Calculated properties

Compound, Symmetry, System, Theory, Result, experiment
BaHfH6, R-3m, at 3 GPa, PBE, cell length a 3.556 Å; length of lattice vector c 19.50 Å; ρ_calc 7.510 g/cm³; mean nearest-neighbor separation 2.026 Å; shortest Hf–neighbor distance in the first coordination shell 1.950 Å; longest Hf bond length in the first coordination shell 2.156 Å, -
HfSiO₄, No. 46, +1% uniaxial strain along [100], PBE, cell length a 5.644 Å; length of lattice vector b 10.03 Å; length of lattice vector c 10.83 Å; ρ_calc 2.931 g/cm³; mean nearest-neighbor separation 1.730 Å; shortest Hf–neighbor distance in the first coordination shell 1.919 Å, "unstrained HfSiO4 (hafnon, zircon type, I41/amd): density = 7 g/cm³"
SrMgHfZrO₆, No. 25, -, PBEsol, cell length a 5.782 Å; length of lattice vector b 5.786 Å; length of lattice vector c 4.186 Å; ρ_calc 5.664 g/cm³; mean nearest-neighbor separation 2.083 Å; shortest Mg–neighbor distance in the first coordination shell 2.077 Å, -
CoNi₂Cu, No. 10, -1.2% biaxial strain in the (010) plane, PBEsol, cell length a 4.245 Å; length of lattice vector b 2.464 Å; length of lattice vector c 4.265 Å; ρ_calc 9.539 g/cm³; mean nearest-neighbor separation 2.423 Å; shortest Ni–neighbor distance in the first coordination shell 2.423 Å, -
antifluorite Ir₂P, -, -, PBE, cell length a 5.589 Å; ρ_calc 15.81 g/cm³; mean nearest-neighbor separation 2.420 Å, "a = 5.535 Å (antifluorite), density = 16.163 g/cm³ (x-ray)"
HgPNI₂, No. 38, at 4 GPa, rev-vdW-DF2, cell length a 3.793 Å; length of lattice vector b 9.770 Å; length of lattice vector c 6.927 Å; ρ_calc 6.461 g/cm³; mean nearest-neighbor separation 2.226 Å; shortest I–neighbor distance in the first coordination shell 3.007 Å, -
anti-NiAs-type NbN, -, +1% biaxial strain in the (0001) plane, PBEsol, cell length a 2.987 Å; length of lattice vector c 5.474 Å; ρ_calc 8.394 g/cm³; mean nearest-neighbor separation 2.202 Å; shortest Nb–neighbor distance in the first coordination shell 2.202 Å; longest Nb bond length in the first coordination shell 2.202 Å, "unstrained NbN (NaCl type, Fm-3m): density = 8.4 g/cm³; unstrained NbN (δ', anti-NiAs type, P63/mmc): a = 2.968, c = 5.535 Å (nominal formula, NbNx)"
TaWMo₂Se₈, No. 25, -2.4% biaxial strain in the (010) plane, PBE+D3(BJ), cell length a 3.238 Å; length of lattice vector b 12.76 Å; length of lattice vector c 5.615 Å; ρ_calc 8.509 g/cm³; mean nearest-neighbor separation 2.528 Å; shortest W–neighbor distance in the first coordination shell 2.524 Å, -
δ-MoN, No. 186, -0.5% uniaxial strain along [0001], PBE, cell length a 5.748 Å; length of lattice vector c 5.638 Å; ρ_calc 9.057 g/cm³; mean nearest-neighbor separation 2.146 Å; shortest Mo–neighbor distance in the first coordination shell 2.132 Å; longest Mo bond length in the first coordination shell 2.220 Å, "unstrained MoN (hexagonal): density = 9.18 g/cm³ (theoretical (full) density); unstrained MoN (hexagonal, P63mc): a = 5.725, c = 5.608 Å (superstructure cell with doubled axes)"
ZnSiP2, Fdd2, -, PBE, cell length a 7.669 Å; length of lattice vector b 7.672 Å; length of lattice vector c 10.53 Å; ρ_calc 3.331 g/cm³; mean nearest-neighbor separation 2.299 Å, ZnSiP2 (I-42d): density = 3.39 g/cm³ (X-ray)
Li₆CoPb₂, No. 189, -, PBEsol, cell length a 7.975 Å; length of lattice vector c 2.938 Å; ρ_calc 5.284 g/cm³; mean nearest-neighbor separation 2.736 Å, -
WMo₂N₃, No. 36, -0.75% biaxial strain in the (001) plane, r²SCAN, cell length a 2.823 Å; length of lattice vector b 14.70 Å; length of lattice vector c 5.747 Å; ρ_calc 11.63 g/cm³; mean nearest-neighbor separation 2.161 Å; shortest Mo–neighbor distance in the first coordination shell 2.168 Å, -
Sr4Ni6WO16, Fmm2, -, PBE+U, cell length a 13.85 Å; length of lattice vector b 13.87 Å; length of lattice vector c 9.828 Å, -
InGaAl₂N₄, No. 8, -, PBEsol, cell length a 11.90 Å; length of lattice vector b 3.222 Å; length of lattice vector c 5.601 Å; ρ_calc 5.149 g/cm³; mean nearest-neighbor separation 1.929 Å; β (conventional cell) 117.8 degrees, -
Bi-IV, -, -1% biaxial strain in the (001) plane, PBE, cell length a 11.45 Å; length of lattice vector b 6.734 Å; length of lattice vector c 6.690 Å; ρ_calc 10.76 g/cm³; mean nearest-neighbor separation 3.321 Å; shortest Bi–neighbor distance in the first coordination shell 3.284 Å, "Bi (Cmce): a = 4.53, c = 4.87 Å (film, 1 layer, 295 K, STM, on the paper's own axes); unstrained Bi (trigonal, R-3m): density = 9.75 g/cm³ (298 K)"
Ta₂O₄S, No. 12, at 3 GPa, PBEsol, cell length a 8.358 Å; length of lattice vector b 7.322 Å; length of lattice vector c 5.849 Å; ρ_calc 5.363 g/cm³; mean nearest-neighbor separation 1.950 Å; shortest O–neighbor distance in the first coordination shell 1.853 Å, -
Sc2TaNbSe6, R3, at 0.5 GPa, PBE, cell length a 6.303 Å; length of lattice vector c 19.52 Å; ρ_calc 6.212 g/cm³; mean nearest-neighbor separation 2.652 Å; shortest Sc–neighbor distance in the first coordination shell 2.660 Å; longest Sc bond length in the first coordination shell 2.692 Å, -
CuGaCl₄, No. 10, -, PBE+D3(BJ), cell length a 5.745 Å; length of lattice vector b 3.553 Å; length of lattice vector c 6.197 Å; ρ_calc 3.611 g/cm³; mean nearest-neighbor separation 2.397 Å; β (conventional cell) 90.16 degrees, -
Ba5Ni5Sb, P-6m2, -, PBE, cell length a 5.834 Å; length of lattice vector c 10.29 Å, -
O3-NaCoO₂, -, +2.4% uniaxial strain along [1-100], r²SCAN, cell length a 2.933 Å; length of lattice vector c 15.36 Å; ρ_calc 5.035 g/cm³; mean nearest-neighbor separation 2.029 Å; shortest Co–neighbor distance in the first coordination shell 1.937 Å; longest Co bond length in the first coordination shell 1.959 Å, "unstrained NaCoO2 (O3 three-layer trigonal, R-3m): a = 2.889, c = 15.609 Å (single crystal, hexagonal setting, single-crystal diffraction)"
CuZr, No. 63, +1.5% biaxial strain in the (100) plane, r²SCAN, cell length a 3.182 Å; length of lattice vector b 10.62 Å; length of lattice vector c 4.175 Å; ρ_calc 7.287 g/cm³; mean nearest-neighbor separation 2.661 Å; shortest Cu–neighbor distance in the first coordination shell 2.559 Å, "unstrained CuZr (amorphous, metallic glass): density = 7.33 g/cm³"
Sr₂ScVO₆, No. 123, -, PBEsol, cell length a 3.962 Å; length of lattice vector c 7.820 Å; ρ_calc 4.965 g/cm³; mean nearest-neighbor separation 2.075 Å, -
GaAl6As6Sb, R3m, -1.5% biaxial strain in the (0001) plane, PBE, cell length a 4.045 Å; length of lattice vector c 70.92 Å; ρ_calc 3.981 g/cm³; mean nearest-neighbor separation 2.486 Å; shortest Al–neighbor distance in the first coordination shell 2.477 Å; longest Al bond length in the first coordination shell 2.579 Å, -
CuPd₂AuSn₂, No. 164, at 2.5 GPa, r²SCAN, cell length a 4.601 Å; length of lattice vector c 5.505 Å; ρ_calc 11.70 g/cm³; mean nearest-neighbor separation 2.696 Å; shortest Sn–neighbor distance in the first coordination shell 2.668 Å; longest Sn bond length in the first coordination shell 3.060 Å, -
Si₅GeN₈, No. 6, +3% biaxial strain in the (001) plane, PBE, cell length a 7.950 Å; length of lattice vector b 3.043 Å; length of lattice vector c 7.676 Å; ρ_calc 3.394 g/cm³; mean nearest-neighbor separation 1.761 Å; shortest N–neighbor distance in the first coordination shell 1.727 Å, -
In₂AlPAs₂, No. 8, at 1.5 GPa, LDA, cell length a 13.55 Å; length of lattice vector b 4.102 Å; length of lattice vector c 5.788 Å; ρ_calc 4.990 g/cm³; mean nearest-neighbor separation 2.426 Å; shortest In–neighbor distance in the first coordination shell 2.512 Å, -
ZrSi₂O₆, No. 21, +4.5% biaxial strain in the (001) plane, PBE, cell length a 5.445 Å; length of lattice vector b 10.42 Å; length of lattice vector c 5.681 Å; ρ_calc 2.507 g/cm³; mean nearest-neighbor separation 1.679 Å; shortest O–neighbor distance in the first coordination shell 1.641 Å, -
Mg₆SiSnGe, No. 44, +2.4% biaxial strain in the (010) plane, PBE, cell length a 4.735 Å; length of lattice vector b 6.454 Å; length of lattice vector c 14.15 Å; ρ_calc 2.806 g/cm³; mean nearest-neighbor separation 2.815 Å; shortest Ge–neighbor distance in the first coordination shell 2.817 Å, -
GeS, No. 160, +0.75% biaxial strain in the (0001) plane, LDA, cell length a 3.765 Å; length of lattice vector c 9.287 Å; ρ_calc 4.575 g/cm³; mean nearest-neighbor separation 2.558 Å; shortest S–neighbor distance in the first coordination shell 2.558 Å; longest S bond length in the first coordination shell 2.788 Å, unstrained GeS (amorphous): density = 3.31 g/cm³ (freshly precipitated powder)
Se, P3121, +1.5% uniaxial strain along [0001], PBE+D3(BJ), cell length a 4.031 Å; length of lattice vector c 5.208 Å; ρ_calc 5.369 g/cm³; mean nearest-neighbor separation 2.449 Å; shortest Se–neighbor distance in the first coordination shell 2.449 Å; longest Se bond length in the first coordination shell 2.449 Å, "unstrained Se (metallic, P3121): density = 4.79 g/cm³ (298 K); unstrained Se (γ, hexagonal, P3121): a = 4.36 Å"
Pb₂ZrSnO₆, No. 38, -1.5% biaxial strain in the (100) plane, PBEsol, cell length a 4.171 Å; length of lattice vector b 8.086 Å; length of lattice vector c 8.179 Å; ρ_calc 8.672 g/cm³; mean nearest-neighbor separation 2.125 Å; shortest O–neighbor distance in the first coordination shell 1.985 Å, -
SnZrO₃, No. 221, -, PBEsol, cell length a 4.130 Å; ρ_calc 6.078 g/cm³; mean nearest-neighbor separation 2.236 Å, -